Calculated properties

According to DFT-r2SCAN, δ-YH2 (Fm-3m) has a formation energy from the elements of -0.80 eV atom⁻¹. In experiments on it, the formation enthalpy is -54 kcal/mol (298.15 K). At the r²SCAN+rVV10 level, NiH (Fm$\bar{3}$m, cubic) shows a formation energy from the elements of -0.03 eV atom⁻¹. Measurements on it find a formation enthalpy of -0.0228 eV/atom. According to DFT-r2SCAN, aluminate sodalite Ca$_{4}$Al$_{6}$O$_{12}$S has a formation energy from the elements of -3.24 eV atom⁻¹. At the DFT-r2SCAN level, SrPd$_{2}$As$_{2}$ (I4/mmm, tetragonal) shows a formation energy from the elements of -0.84 eV atom⁻¹. At the DFT-r2SCAN level, MoRe7Al8Si8H (Pm) (no spin) shows a formation energy from the elements of -0.44 eV atom⁻¹. According to DFT-r2SCAN, ZrNF (Fdd2, orthorhombic) has a formation energy from the elements of -2.81 eV atom⁻¹. At the DFT-r2SCAN level, NaCl-type CsH shows a formation energy from the elements of -0.26 eV atom⁻¹. Experimentally, it has a formation enthalpy of -0.281 eV per atom (at 298 K, from a table of recommended values). At the r²SCAN+rVV10 level, K2La2Bi2O (I4/mmm) shows a formation energy from the elements of -1.51 eV atom⁻¹. According to DFT-r2SCAN, NiCuSn$_{2}$ (P$\bar{3}$m1, trigonal) has a formation energy from the elements of -0.11 eV atom⁻¹. At the r²SCAN+rVV10 level, Ga2SbAs (I-42d) shows a formation energy from the elements of -0.31 eV atom⁻¹. According to DFT-r2SCAN, LaErAl$_{4}$ (P$\bar{3}$m1, trigonal) has a formation energy from the elements of -0.54 eV atom⁻¹. According to DFT-r2SCAN, FeGa$_{2}$ (Fddd, orthorhombic) has a formation energy from the elements of -0.01 eV atom⁻¹. At the r²SCAN+rVV10 level, LaPtPb (P-62m) shows a formation energy from the elements of -1.01 eV atom⁻¹. According to rev-vdW-DF2, GeSe (Imm2, orthorhombic) has a formation energy from the elements of -0.25 eV atom⁻¹. In the lab, GeSe (Pnma) shows a formation enthalpy of -50.3 kJ/mol (298.15 K, fluorine combustion calorimetry). According to DFT-r2SCAN, Na$_{2}$ZnGeO$_{4}$ (Pc, monoclinic) has a formation energy from the elements of -1.89 eV atom⁻¹. According to r²SCAN+rVV10, Ba2ThC6 (C2/m) has a formation energy from the elements of -0.12 eV atom⁻¹.